Calculated properties

Q: What does PBEsol+D3(BJ) give for trigonal tellurium (space group P3₁21)?
A: The V/N is 31.2 Å³/atom.
In experiments on it, the volume is 33.77 Å³/atom (diffraction).

Task: estimate the PBEsol result for ScInN₂ (space group P2/m).
Answer: E_form -0.94 eV/atom